{"compound": "Ca2SnSiP4", "space_group": "I-4", "method": "GLLB-SC", "electron effective mass m* [m_0]": 1.23}
{"compound": "Al4 Co1 Pt2 Ta1", "space_group": "P4/mmm", "method": "LDA", "N(E) within ~0.2 eV of EF [states/eV per atom]": 0.527, "spin polarisation in the vicinity of the Fermi level [%]": -4.97, "largest local magnetic moment (spin contribution) [Bohr magnetons]": 0.342}
{"compound": "wolframite-type GaTaO₄", "space_group": "P2/c", "system": "+2% biaxial strain parallel to (010)", "method": "PBEsol", "E_strain [meV atom⁻¹]": 9.286, "mean in-plane normal stress in the tension-positive convention [GPa]": 6.930}
{"compound": "Ni1 Pt1", "space_group": "Amm2", "system": "uniaxial strain ε = -0.5% along [001]", "method": "r2SCAN", "distance from Pt to its farthest first-shell neighbor [angstrom]": 2.794, "mean transverse normal strain [%]": 0.173}
{"compound": "L12 PtNi3", "space_group": "Pm-3m", "method": "PBEsol+SOC", "N(E) within ~0.2 eV of EF [states/eV per atom]": 1.672, "largest local magnetic moment (spin contribution) [Bohr magnetons]": 0.635, "magnitude of the largest atomic orbital magnetic moment [Bohr magnetons]": 0.096}
{"compound": "Co4 Ge4 Zr3", "space_group": "Immm", "method": "MS-PBEl", "N(E) within ~0.4 eV of EF [states/eV per atom]": 0.658}
{"compound": "Ni12Ag3Sn", "space_group": "P4/mmm", "method": "optB88-vdW", "N(E) within ~0.4 eV of EF [states/eV per atom]": 1.361, "spin polarisation in the vicinity of the Fermi level [%]": -39.75, "largest local magnetic moment (spin contribution) [Bohr magnetons]": 0.524}
{"compound": "Au2 Mo2 O7", "space_group": "P1̄", "method": "HSE06", "enthalpy of formation [eV atom⁻¹]": -1.3}
{"compound": "Pt1 Si3 Sr1", "space_group": "I4mm", "method": "r2SCAN", "enthalpy of formation [eV atom⁻¹]": -0.7}
{"compound": "Na1 O3 Ru1", "space_group": "P2₁/m", "method": "r²SCAN+SOC", "calculated bandgap energy [eV]": 0.0}
{"compound": "Te3 Ti1", "space_group": "P4/mmm", "system": "-2% biaxial strain parallel to (110)", "method": "PBEsol", "V/N [Å^3/atom]": 27}
{"compound": "Mo1 S2 Se2 V1", "space_group": "R3m", "system": "-2.4% biaxial strain parallel to (0001)", "method": "BEEF-vdW", "total magnetic moment per atom [μB/atom]": 0.1}
{"compound": "Ni2 O5 Pb3", "space_group": "Cmmm", "method": "rev-vdW-DF2", "enthalpy of formation [eV atom⁻¹]": -1.0}
{"compound": "Bi1 O6 Sr2 Ta1", "space_group": "Fm3̄m", "method": "SevenNet-l3i5 (machine-learned potential)", "lowest optical phonon frequency at Γ (imaginary shown as negative) [cm⁻¹]": -201.0}
{"compound": "Al1 Ga2 N3 Ti6", "space_group": "C2/c", "method": "HSE12s", "remark": "doubtful: it includes the strain energy of another functional's geometry", "energy measured from that of the C2/m ordering with an unlike-pair fraction of 67% [meV atom⁻¹]": -0.018}
{"compound": "Al2 O5 Pb2", "space_group": "Immm", "method": "TPSS", "remark": "doubtful: it includes the strain energy of another functional's geometry", "enthalpy of formation [eV atom⁻¹]": -1.8}
{"compound": "LaGa2", "space_group": "P6/mmm", "system": "+1% uniaxial strain along [1-100]", "method": "HISS", "N(E) within ~0.2 eV of EF [states/eV per atom]": 0.376, "average electron speed at the Fermi level [10⁵ m/s]": 6.465, "E_strain [meV atom⁻¹]": 1.260, "applied uniaxial stress (σ > 0 for tension) [GPa]": 1.680}
{"compound": "Al2 Cu3 Nb1", "space_group": "P6₃/mmc", "method": "SevenNet-0 (machine-learned potential)", "lowest optical phonon frequency at Γ (imaginary shown as negative) [cm⁻¹]": 25.08}
{"compound": "Hf1 S3 Se1 W1", "space_group": "R3m", "method": "HSE06+D3(BJ)", "N(E) within ~0.2 eV of EF [states/eV per atom]": 0.181}
{"compound": "Au2CdGeS4", "space_group": "Pmn21", "system": "+1.6% biaxial strain in the (100) plane", "method": "PBEsol", "remark": "doubtful", "hole effective mass mh* harmonically averaged over directions [m_0]": 0.731}
{"compound": "hexagonal TiB₂", "method": "PBEsol", "N(E) within ~0.2 eV of EF [states/eV per atom]": 0.135, "shear modulus (VRH average) [GPa]": 270.1, "VRH-averaged elastic modulus E [GPa]": 605.0, "second-order elastic constant C11 [GPa]": 676.0, "second-order elastic constant C12 [GPa]": 71.19, "second-order elastic constant C13 [GPa]": 110.8, "measured": "shear modulus 259 GPa (polycrystal, dynamic resonance), Young's modulus 510 GPa (fiber), C11 690 GPa (single crystal), C12 48 GPa (single crystal, dynamic resonance), C13 98.4 GPa (single crystal, 300 K, rectangular parallelepiped resonance)"}
{"compound": "Mo1 Ni7", "space_group": "Fm3̄m", "system": "-3% biaxial strain parallel to (001)", "method": "MACE-MPA-0 (machine-learned potential)", "E_strain [meV atom⁻¹]": 18.70, "mean in-plane normal stress in the tension-positive convention [GPa]": -9.527}
{"compound": "MgV5O12", "space_group": "C2", "method": "HSE06", "V/N [Å^3/atom]": 14}
{"compound": "RuCo4Ni3", "space_group": "C2/m", "method": "r2SCAN", "N(E) within ~0.2 eV of EF [states/eV per atom]": 1.069, "spin polarisation in the vicinity of the Fermi level [%]": -65.54, "largest local magnetic moment (spin contribution) [Bohr magnetons]": 1.985}